{"formula": "Pt2Si", "sg": "I4/mmm", "xc": "r2SCAN, corrected for spin-orbit coupling", "formation energy [eV/atom]": -0.73, "measured": "formation enthalpy = -190 kJ/mol (298.15 K, calorimetry)"}